Calculated properties

At the DFT (PBE) level, alpha-iron (started as Fmmm) shows an isotropic Poisson ratio (VRH) of 0.311, a polycrystalline longitudinal elastic wave velocity vl of 6.093 km/s, a polycrystalline shear wave velocity of 3.190 km/s and a ΘD (elastic) of 472.8 K. Experimentally, it has a Poisson's ratio of 0.28 (α, 293 K), a longitudinal speed of sound of 5900 m/s (typical value), a transverse speed of sound of 3224 m/s (293 K) and a Debye temperature of 470.2 K (calorimetric, low-temperature heat capacity).